Simulation summary

According to r²SCAN+rVV10, La4CBi2 (I4/mmm, No. 139) has a calculated band gap of 0.0 eV. At the HSE level, SnZrS3 (P21/m, No. 11) shows a calculated band gap of 0.6 eV. Experimentally, SnZrS3 (Pnma) has a band gap of 1.21 eV (powder, optical measurement). At the HSE level, ZrNaKSe3 (C2/c, No. 15) shows a calculated band gap of 2.2 eV. According to r²SCAN, NaAlSiO4 (P213) has a calculated band gap of 5.2 eV. According to r²SCAN+rVV10, ordered Rb0.5K1.5CuAs (Pm, No. 6) has a calculated band gap of 1.3 eV. At the r²SCAN level, Al5Ag3 (C2/m, No. 12) shows a calculated band gap of 0.0 eV. At the HSE level, wurtz-stannite copper cadmium tin sulfide shows a calculated band gap of 1.1 eV. In experiments on Cu2CdSnS4 (stannite, I-42m), the band gap is 1.24 eV (300 K, direct, average or recommended value). According to HSE, Li4Yb(BO3)2 (Pnnm) has a calculated band gap of 1.9 eV. According to HSE, MgXe2 (P4/nmm, No. 129) has a calculated band gap of 0.0 eV. At the HSE level, UMg2Na3S6 (C2/m, No. 12) shows a calculated band gap of 3.0 eV. According to HSE, AgGeNbO5 (C2/c, No. 15) has a calculated band gap of 3.3 eV. According to HSE, PaRhKS3 (Cmcm, No. 63) has a calculated band gap of 0.0 eV.